| Formula | Symmetry | Case | Functional | Result | experiment |
|---|---|---|---|---|---|
| WRuO4 | Cmmm | at 8 GPa | r²SCAN+rVV10 | DOS near EF (about ±0.2 eV) 0.371 states/eV per atom | - |
| PtCu₂ | P3̄m1 | - | DFT (PBEsol) | average nearest-neighbor distance ⟨dNN⟩ 2.534 angstrom; cell length a 2.663 angstrom; lattice constant c 6.240 angstrom; avg. NN distance at the Cu site (12 neighbors) 2.611 angstrom | - |
| B2 CsI | - | at a pressure of 4.5 GPa | TASK | calculated smallest direct gap 5.661 eV | CsI (B2 (CsCl type), Pm-3m): band gap = 6.4 eV (at zero pressure) |
| Na₂TaNbO₆ | C2 | - | HSE06@PBE | calculated smallest direct gap 5.980 eV | - |
| 1T-SnS₂ | - | under +3% shear between [112̄0] and [11̄00] | PBE+D3(BJ) | average nearest-neighbor distance ⟨dNN⟩ 2.562 angstrom; smallest first-neighbour distance of sulfur 2.562 angstrom; longest center-to-vertex distance in the S coordination polyhedron 2.603 angstrom | - |
| LiAg2Al | Fm-3m | - | MACE-MPA-0 (machine-learned potential) | cell volume per atom 15.9 Å³ per atom | volume = 15.74 Å³/atom (diffraction) |
| SiC | P6₃/mmc | at a pressure of 8 GPa | DFT (LDA) | frequency of the lowest Γ-point optical mode (negative values denote imaginary frequencies) 10.60 cm-1 | - |
| ZnGa₄ | P4/nbm | - | DFT (PBEsol) | density 6.490 g/cm³; average nearest-neighbor distance ⟨dNN⟩ 2.619 angstrom; cell length a 5.517 angstrom; lattice constant c 5.787 angstrom; avg. NN distance at the Zn site (8 neighbors) 2.619 angstrom | - |